{"formula": "InGaO3", "sg": "R3c", "case": "+1.5% biaxial strain in the (0001) plane", "xc": "DFT (PBEsol)", "E(ε) − E(0) [meV per atom]": 5.910, "average in-plane normal stress (+ tensile, − compressive) [GPa]": 5.642}
{"formula": "In2Ga3N5", "sg": "I-4m2, tetragonal", "experimental value": "In2Ga3N5 (alloy, P63mc): band gap 2.05 eV (film, optical transmission)", "xc": "WC", "computed minimum direct energy gap [eV]": 0.435}
{"formula": "SrAg5Ga", "sg": "I-4m2", "xc": "SevenNet-l3i5 (machine-learned potential)", "compression modulus [GPa]": 64}
{"formula": "BaZnGaSi2", "sg": "I-4m2, tetragonal", "xc": "DFT (LDA)", "N(E) within ~0.2 eV of E_F [states/eV per atom]": 0.222}
{"formula": "MgHgS2", "sg": "R-3m, rhombohedral", "xc": "DFT (PBEsol)", "cell volume per atom [Å³/atom]": 23.8}
{"formula": "CaInAl", "sg": "P-62m, hexagonal", "xc": "DFT (PBEsol)", "compression modulus [GPa]": 47}
{"formula": "Rb2AsBr5", "sg": "I4mm", "xc": "PET-OMat-S (machine-learned potential)", "single-crystal elastic constant C44 [GPa]": 4.96, "ω_max(Γ) of the simulation cell [cm⁻¹]": 265.1, "Poisson's ratio (Voigt–Reuss–Hill average)": 0.274, "aggregate compressional wave velocity V_P [km s⁻¹]": 2.071, "transverse elastic wave velocity in the polycrystal [km s⁻¹]": 1.156, "θ_D^el [K]": 112.5}
{"formula": "YIn3GaN5", "sg": "R3m", "xc": "DFT (r2SCAN)", "hole eff. mass (directional harmonic avg.) [m_0]": 0.480}
{"formula": "Rb2AcYSe4", "sg": "P2/m, monoclinic", "xc": "DFT (PBEsol)", "remark": "without LO-TO splitting", "maximum zone-center phonon frequency (no LO-TO splitting) [cm⁻¹]": 175}
{"formula": "Y2ScAlS6", "sg": "R3", "xc": "DFT (r2SCAN)", "hole eff. mass (directional harmonic avg.) [m_0]": 0.556}
{"formula": "TiMo2Ga9", "sg": "Fmmm, orthorhombic", "xc": "BLYP", "remark": "doubtful: it includes the strain energy of another functional's geometry", "formation energy per atom [eV/atom]": 0.04}
{"formula": "NbAu", "sg": "P21/m, monoclinic", "xc": "PET-OMAD-S (machine-learned potential)", "lowest ω_opt(Γ) (< 0 if imaginary) [cm⁻¹]": 57.32}
{"formula": "IrAlS", "sg": "Pmn21, orthorhombic", "xc": "MS2", "cell volume per atom [Å³/atom]": 16.0}
{"formula": "ZnInGe3", "sg": "Cm, monoclinic", "xc": "DFT (PBEsol)", "cell volume per atom [Å³/atom]": 20.3}
{"formula": "Ba2GeI6", "sg": "R-3m", "xc": "rVV10", "lowest ω_opt(Γ) (< 0 if imaginary) [cm⁻¹]": -47.34}
{"formula": "InSnSb2", "sg": "Cmmm, orthorhombic", "case": "in the AuSnSb2 lattice", "xc": "DFT (r2SCAN)", "lowest ω_opt(Γ) (< 0 if imaginary) [cm⁻¹]": 39.43}
{"formula": "GaAl4Sb5", "sg": "I-4m2, tetragonal", "xc": "DFT (r2SCAN)", "formation energy per atom [eV/atom]": -0.26}
{"formula": "ScZr3Sn2", "sg": "P-4m2, tetragonal", "xc": "AM05", "formation energy per atom [eV/atom]": -0.50}
{"formula": "ZnCdSe2", "sg": "P3m1, trigonal", "case": "superlattice period 3 + 3", "xc": "DFT (r2SCAN)", "volumetric mass density [g/cm3]": 5.418, "nearest-neighbor distance averaged over all atoms [Å]": 2.527, "a [Å]": 4.152, "cell parameter along the c axis [Å]": 20.68, "average distance between Cd and its 4 nearest neighbours [Å]": 2.620, "average distance between Zn and its 4 nearest neighbours [Å]": 2.499}
{"formula": "CaAuLi", "sg": "Imm2", "xc": "hybrid DFT (HSE06)", "cell volume per atom [Å³/atom]": 22.5}
{"formula": "In2PAs", "sg": "R-3m, rhombohedral", "xc": "DFT (PBEsol)", "cell volume per atom [Å³/atom]": 27.0}
{"formula": "K2BaMgP2", "sg": "P-4m2", "xc": "DFT (PBEsol)", "hole eff. mass (directional harmonic avg.) [m_0]": 2.611}
{"formula": "CuTl3P2Te2", "sg": "P-4m2, tetragonal", "case": "in the CuIn3P2Te2 lattice", "xc": "DFT (r2SCAN)", "lowest ω_opt(Γ) (< 0 if imaginary) [cm⁻¹]": 28.03}
{"formula": "Rb2PdF5", "sg": "P4/mmm, tetragonal", "case": "(100) biaxial strain, ε = -2.4%", "xc": "MS0", "N(E) within ~0.2 eV of E_F [states/eV per atom]": 0.059}